First-principles data

compound  symmetry  functional  remark  volume [Å³/atom]  lab value
AsCa4Cd2P3Zn2  #6  MACE-MPA-0 (machine-learned potential)  -  23.7  -
BaNiGe  Pnma  PET-MAD-S 1.6 (machine-learned potential)  -  25.4  volume = 25.03 Å³/atom (293 K, diffraction)
AsBa2Bi5  #8  r2SCAN  -  36.9  -
ScAl3N4  P-43m  r2SCAN  -  11.4  -
AsC2Hf4Te  #187  SevenNet-l3i5 (machine-learned potential)  -  16.8  -
Zr2Te3Se  Cm  HSE06  -  25.2  -
Al4NP2As  Pmm2  PBEsol  -  17.8  -
Mg2Ga  P-62m  PBEsol  -  19.6  Mg2Ga (P-62c): volume = 20.15 Å³/atom (diffraction)
M-type GdO4Ta  #15  r2SCAN  -  12.6  GdO4Ta (P2/c): volume = 12.61 Å³/atom (diffraction)
CdKMg3P3  #25  r2SCAN  -  23.9  -
Co6IrNi2Pt  #6  PBEsol  -  11.6  -
Bi2CaO4  #12  vdW-DF-C09  -  17.2  -
tetragonal zircon BiO4V  #141  r2SCAN  -  14.4  volume = 14.63 Å³/atom (diffraction)
Co3Ni  #166  r2SCAN  -  10.7  -
Sb2Zn  #14  MACE-MPA-0 (machine-learned potential)  -  31.7  -
Ba2GeO4  #40  PBEsol  -  17.6  -
Fe4H4Ti3Zr  #42  r²SCAN+rVV10  doubtful: the cells may be in different spin or electronic states, so their differences needn't come from the stated change  9.7  -
Pb3Se5Sn2  #166  r2SCAN  -  28.6  -
Se2Te  C2  rev-vdW-DF2  -  27.5  -
CuSe2Y  #10  r2SCAN  -  23.1  -
CdCu2Ga2Hg3Se8  #5  r2SCAN  -  25.5  -
InAlGaP2As  C2  r²SCAN+SOC  -  22.9  -
In3S2Se2  #2  r2SCAN  -  24.0  -
AgPt  #166  EAM (force field)  -  15.7  -